DFT-HSE06 gives tetragonal Y₂AsN (P4/mmm, No. 123) (under an applied pressure of 5 GPa) an average volume per atom of 19.0 Å³ per atom.

DFT-PBEsol predicts that monoclinic Ba₂SnS₄ (P2₁/m, No. 11) has an average volume per atom of 28.6 Å³ per atom. When Ba2SnS4 (Pna21) is measured, the volume is 29.54 Å³/atom (diffraction).

vdW-DF3-opt2 gives trigonal HfMo₂Si₂C₅ (P3m1, No. 156) an average volume per atom of 12.3 Å³ per atom.

r2SCAN+SOC gives triclinic Al₇P₄Sb₂As (P1, No. 1) an average volume per atom of 23.1 Å³ per atom.

DFT-PBEsol predicts that tetragonal InGaAl₂N₄ (I4̄2m, No. 121) ((001) in-plane biaxial strain of -2.4%) has an average volume per atom of 11.5 Å³ per atom.

DFT-r2SCAN gives trigonal NbTaSi₂C₄ (P3m1, No. 156) (uniaxially strained by -1.6% along [112̄0]) an average volume per atom of 12.2 Å³ per atom.

MS-PBEl gives tetragonal Ga₂BAs₃ (I4̄m2, No. 119) an average volume per atom of 19.8 Å³ per atom.

optB88-vdW predicts that cubic TaNiCu₄ (F4̄3m, No. 216) has an average volume per atom of 12.7 Å³ per atom.